Crystal & Symmetry & Method & Result & measured \\
\hline
Ni$_3$Si & I4/mmm & DFT-r2SCAN & average Bader volume of Ni 10.3 Å^3; average Bader volume of Si 10.8 Å^3 & - \\
NbRh$_5$Pt$_6$ & Immm & DFT-r2SCAN & D(E$_F$) 1.23 per eV per atom & - \\
HfZrPt$_2$ & Amm2 & DFT-r2SCAN & atomic volume 18.9 Å³/atom & - \\
NbWFe$_4$ & P-3m1 & DFT-r2SCAN & average Bader volume of Nb 14.6 Å^3; average Bader volume of W 16.9 Å^3; average Bader volume of Fe 12.1 Å^3 & - \\
MoCuAl2 & Cmmm & DFT-r2SCAN & absorptive part of the interband relative permittivity at 3 eV 13; absorptive part of the interband relative permittivity at 5 eV 12 & - \\
BaMg4Ag & Pmma & DFT-r2SCAN & electric field gradient V$_{zz}$ at Ba 3.52 ×10²¹ V/m²; electric field gradient asymmetry η at the barium nucleus 0.78; magnitude of e²qQ/h at the Ba site 20.1 MHz; highest NQR transition frequency for Ba 11.0 MHz; electric field gradient V$_{zz}$ at Ag 3.77 ×10²¹ V/m²; electric field gradient asymmetry η at the silver nucleus 0.33 & - \\
AgCd$_2$GaSe$_4$ & I-42m & GW (G0W0 from r2SCAN) & calculated energy band gap 1.56 eV & AgCd2GaSe4 (Pmn21): band gap = 1.7 eV (293 K, optical absorption edge) \\
NaMnF$_3$ & R3c & DFT-HSE06 & largest sphere-integrated Mn moment magnitude 4.25 Bohr magnetons & - \\